Experiment gives unstrained HfSe2 (1T, P-3m1) a smallest direct gap of 2.02 eV (reflectivity). When 1T-HfSe₂ in P3̄m1 (uniaxial [11̄00] strain of -0.8%) is calculated with DD-PBE0, the computed minimum direct band gap is 1.964 eV.

We ran r²SCAN on Sr₂Sb₂O₅ in C2/m and found that its computed minimum direct band gap is 1.767 eV.

We ran HISS+SOC on CdGa₄P₄Se in R3m (+1.8% [11̄00]/[112̄0] shear strain) and found that its computed minimum direct band gap is 2.417 eV.

We ran r²SCAN0 on BaBSe₃ in P1 (at the lattice parameters of BaBS₃) and found that its computed minimum direct band gap is 2.627 eV.